Q: What does hybrid DFT (HSE06) give for LaVSe4 [P-1]?
A: The calculated least direct gap is 1.87 eV and the calculated band gap with spin-orbit coupling is 1.77 eV.

Experimentally, ReSeS (alloy, P-1) has an optical gap of 1.39 eV (exciton peak in optical absorption).
Task: estimate the hybrid DFT (HSE06) result for ReSeS [P-1, no. 2].
Answer: calculated least direct gap 1.64 eV, calculated band gap with spin-orbit coupling 1.47 eV and calculated least direct gap with spin-orbit coupling 1.48 eV

Q: What does hybrid DFT (HSE06) give for La3CuO2Se3 [Pnma]?
A: The calculated least direct gap is 1.53 eV and the calculated band gap with spin-orbit coupling is 1.51 eV.

Q: What does hybrid DFT (HSE06) give for BaP2TeO8 [R32, no. 155]?
A: The calculated least direct gap is 4.51 eV, the calculated band gap with spin-orbit coupling is 4.04 eV and the calculated least direct gap with spin-orbit coupling is 4.16 eV.

Q: What does hybrid DFT (HSE06) give for Tl2PmTbSe4 [P2/m] (remark: 4f levels left out)?
A: The calculated least direct gap is 1.75 eV, the calculated band gap with spin-orbit coupling is 1.58 eV and the calculated least direct gap with spin-orbit coupling is 1.71 eV.

Q: What does hybrid DFT (HSE06) give for Tl3UCl7 [P1, no. 1]?
A: The calculated least direct gap is 3.00 eV.

Task: estimate the hybrid DFT (HSE06) result for HgNi2I6 [P-31m, no. 162].
Answer: calculated least direct gap 2.33 eV and calculated band gap with spin-orbit coupling 1.94 eV

Task: estimate the hybrid DFT (HSE06) result for Ra2AlAmO5 [P21, no. 4].
Answer: calculated least direct gap 2.60 eV

Q: What does hybrid DFT (HSE06) give for Bi2TeSeCl2 [P3m1]?
A: The calculated least direct gap is 1.67 eV, the calculated band gap with spin-orbit coupling is 0.67 eV and the calculated least direct gap with spin-orbit coupling is 0.70 eV.

Q: What does hybrid DFT (HSE06) give for Li2HgZnF6 [R3, no. 146]?
A: The calculated least direct gap is 4.61 eV, the calculated band gap with spin-orbit coupling is 4.48 eV and the calculated least direct gap with spin-orbit coupling is 4.48 eV.

Q: What does hybrid DFT (HSE06) give for YPtF7 [P21/c, no. 14]?
A: The calculated least direct gap is 4.65 eV, the calculated band gap with spin-orbit coupling is 4.47 eV and the calculated least direct gap with spin-orbit coupling is 4.47 eV.

Task: estimate the hybrid DFT (HSE06) result for MgAl2SiN4 [I-42m, no. 121].
Answer: calculated least direct gap 4.69 eV and calculated band gap with spin-orbit coupling 4.48 eV